First-principles data

lead tetraborate (Pmn21, no. 31); LAK; volume 9 Å³/atom; vs experiment: volume = 8.58 Å³/atom (293 K, diffraction)
Ge3 Sc5 (P63/mcm, no. 193); B3LYP; volume 21 Å³/atom
Cu12 S13 Sb4 (I-43m, no. 217); r2SCAN-L; volume 19 Å³/atom; vs experiment: volume = 19.00 Å³/atom (295 K, diffraction)
Ti2Ga (P63/mmc); GGA-PBE; volume 16 Å³/atom; vs experiment: volume = 16.15 Å³/atom (diffraction)